Simulation summary

Formula, Space group, Case, Method, Result, experiment
Ta2Nb3N5, "P-6m2, No. 187", "Ti_Ta, 1 out of 8", DFT (r2SCAN), lattice constant a 2.944 Å; lattice constant c 14.35 Å; mean distance from the doped site to its 6 nearest neighbours 2.214 Å; change in volume per atom -0.498 %, -
Zn2Al5, "C2/m, No. 12", "Sn_Zn, biaxial ε_∥ = +1.5% in (001) ({311} in cubic indices), 1/10 substitution", DFT-PBE, lattice constant a 9.590 Å; lattice constant b 2.925 Å; lattice constant c 8.365 Å; mean distance from the doped site to its 12 nearest neighbours 2.976 Å; change in volume per atom 0.697 %, -
NiPdGe2, "Pmn2_1, No. 31", -, DFT-PBE, lattice constant a 3.524 Å; lattice constant b 5.663 Å; lattice constant c 6.097 Å; density 8.472 g/cm³; mean distance to the nearest neighbour 2.437 Å; shortest distance between two atoms 2.429 Å, -
Pb5S3Se2, "R-3m, No. 166", "Ag_Pb (next to 6 S), dopant: Ag, 5%", DFT-PBEsol, lattice constant a 4.193 Å; lattice constant c 51.63 Å; mean distance from the doped site to its 6 nearest neighbours 2.835 Å; change in volume per atom -2.020 %, -
YSc2Al2N5, "R3m, No. 160", "C_N (site 5 of 5), 1 out of 20", DFT (r2SCAN), lattice constant a 3.145 Å; lattice constant c 38.02 Å; mean distance from the doped site to its 6 nearest neighbours 2.195 Å; change in volume per atom 0.699 %, -
TaNbW2C4, P3m1, -, DFT-PBEsol, lattice constant a 3.094 Å; lattice constant c 10.43 Å, -
GeHfCl6, "R-3m, No. 166", -, rev-vdW-DF2, lattice constant a 11.91 Å; lattice constant c 6.769 Å; density 2.780 g/cm³; mean distance to the nearest neighbour 2.486 Å; mean distance from Ge to its 6 nearest neighbours 2.707 Å, -
antiperovskite La3InN, "Pm-3m, No. 221", -, DFT (r2SCAN), lattice constant a 5.138 Å, a = 5.129 Å (powder X-ray diffraction)
ScInN2, "P2/m, No. 10", -, DFT (r2SCAN), lattice constant a 5.588 Å; lattice constant b 3.257 Å; lattice constant c 7.971 Å; density 6.449 g/cm³; mean distance to the nearest neighbour 2.272 Å; β of the conventional cell 90.64 °, -
TaWSSe3, "P3m1, No. 156", "Nb_Ta, 1 out of 4", PBE+D3(BJ), lattice constant a 3.322 Å; lattice constant c 12.51 Å; mean distance from the doped site to its 6 nearest neighbours 2.525 Å; change in volume per atom -0.086 %, -
Mo2SSe3, "P3m1, No. 156", "Sb_Se (site 3 of 3), 1 out of 12", PBE+D3(BJ), lattice constant a 3.245 Å; lattice constant c 12.65 Å; mean distance from the doped site to its 3 nearest neighbours 2.760 Å; change in volume per atom 0.795 %, -
Ga4TeSe2S, "P2/m, No. 10", -, PBE+D3(BJ), lattice constant a 6.580 Å; lattice constant b 3.822 Å; lattice constant c 16.07 Å; β of the conventional cell 90.70 °, -
CaMgGe2Si2, "R3m, No. 160", "Bi_Ge (site 2 of 2), 1 out of 8", DFT-PBEsol, lattice constant a 3.861 Å; lattice constant c 30.26 Å; mean distance from the doped site to its 3 nearest neighbours 2.727 Å; change in volume per atom 3.570 %, -
NiCo2SiGe, "P3m1, No. 156", -, DFT-PBEsol, lattice constant a 3.788 Å; lattice constant c 4.840 Å; density 7.655 g/cm³; mean distance to the nearest neighbour 2.325 Å; shortest distance between two atoms 2.194 Å, -
WSiGe, Cmmm, "Sb substituting for Si, 1 in 12", DFT (LDA), lattice constant a 4.602 Å; lattice constant b 8.016 Å; lattice constant c 4.602 Å; mean distance from the doped site to its 10 nearest neighbours 2.742 Å; change in volume per atom 1.929 %, -
CdMgZn2Se2Te2, Cmm2, -, DFT-PBE, lattice constant a 8.614 Å; lattice constant b 8.711 Å; lattice constant c 6.186 Å, -
NaNbO3, R3c, -, DFT (LDA), lattice constant a 5.422 Å; lattice constant c 13.58 Å; density 4.724 g/cm³; mean distance to the nearest neighbour 1.984 Å; shortest distance between two atoms 1.895 Å, "a = 5.486, c = 13.73 Å (84 K, diffraction); NaNbO3 (lueshite, Pbcm): density = 4.44 g/cm³"
MnFe2Al, "Immm, No. 71", "Cd_Al, biaxial ε_∥ = +0.75% in (100) ({110} in cubic indices), 1/8 substitution", DFT-PBEsol, lattice constant a 3.981 Å; lattice constant b 3.990 Å; lattice constant c 5.628 Å; mean distance from the doped site to its 8 nearest neighbours 2.517 Å; change in volume per atom 0.932 %, -
Al5PAs4, "Cm, No. 8", -, DFT-PBE, lattice constant a 6.965 Å; lattice constant b 4.022 Å; lattice constant c 16.57 Å, -
NbWSe4, "P-6m2, No. 187", "Cl_Se (next to 3 Nb), 1 out of 16", PBE+D3(BJ), lattice constant a 3.337 Å; lattice constant c 12.70 Å; mean distance from the doped site to its 3 nearest neighbours 2.551 Å; change in volume per atom -0.343 %, -
Ga2AlN3, "R3, No. 146", "Ge_Ga (site 2 of 2), 1 out of 16", DFT-PBE, lattice constant a 5.532 Å; lattice constant c 15.60 Å; mean distance from the doped site to its 4 nearest neighbours 1.934 Å; change in volume per atom 0.861 %, -
Ge3Si3N8, "Pm, No. 6", -, DFT-PBEsol, lattice constant a 7.815 Å; lattice constant b 2.995 Å; lattice constant c 7.845 Å; density 4.313 g/cm³; mean distance to the nearest neighbour 1.762 Å; β of the conventional cell 119.7 °, -
Sb4Se3Te3, "P-1, No. 2", "Cl_Se (6-fold site), 1 out of 9", PBE+D3(BJ), lattice constant a 4.215 Å; lattice constant b 7.048 Å; lattice constant c 10.05 Å; mean distance from the doped site to its 6 nearest neighbours 3.132 Å; change in volume per atom 1.118 %, -
NiSnBr6, "R3, No. 146", -, rev-vdW-DF2, lattice constant a 6.513 Å; lattice constant c 18.47 Å; density 4.823 g/cm³; mean distance to the nearest neighbour 2.555 Å; mean spacing of the layers 6.155 Å, -
InGaTe2, "P-6m2, No. 187", "Pb_In, 1 out of 8", PBE+D3(BJ), lattice constant a 4.204 Å; lattice constant c 16.88 Å; mean distance from the doped site to its 4 nearest neighbours 2.971 Å; change in volume per atom 0.777 %, -
CdHgSTe, "P3m1, No. 156", -, DFT-PBE, lattice constant a 4.461 Å; lattice constant c 7.297 Å; density 6.241 g/cm³; mean distance to the nearest neighbour 2.651 Å; shortest distance between two atoms 2.554 Å, -
FeCoB, "Ima2, No. 46", "C_B, dopant: C, 25%", DFT-PBEsol, lattice constant a 4.222 Å; lattice constant b 4.917 Å; lattice constant c 4.899 Å; mean distance from the doped site to its 10 nearest neighbours 2.094 Å; change in volume per atom -0.843 %, -
Zn2SeTe, "P-4m2, No. 115", "As_Te, 1 out of 8", DFT-PBE, lattice constant a 4.186 Å; lattice constant c 5.909 Å; mean distance from the doped site to its 4 nearest neighbours 2.422 Å; change in volume per atom -1.615 %, -
Al2TeSe, -, sheet, DFT-PBEsol, lattice constant a 3.893 Å; lattice constant b 6.740 Å; mean distance to the nearest neighbour 2.550 Å; height between the outermost atoms 5.032 Å; mean distance from Al to its 4 nearest neighbours 2.566 Å, -
GeBi2S2Te2, -, "Br_S (6-fold site) in a sheet, 1 out of 8", DFT-PBEsol, lattice constant a 4.118 Å; height between the outermost atoms 10.64 Å; mean distance from the doped site to its 6 nearest neighbours 3.134 Å; change in area per atom 1.359 %, -
TaNbN, "P31m, No. 157", "As_N (site 1 of 2), 1 out of 9", DFT (r2SCAN), lattice constant a 5.398 Å; lattice constant c 5.007 Å; mean distance from the doped site to its 6 nearest neighbours 2.396 Å; change in volume per atom 4.766 %, -
tantalum disulfide (TaS2), -, sheet, DFT-PBEsol, lattice constant a 3.296 Å; mean distance to the nearest neighbour 2.460 Å; height between the outermost atoms 3.119 Å; mean distance from Ta to its 6 nearest neighbours 2.460 Å, -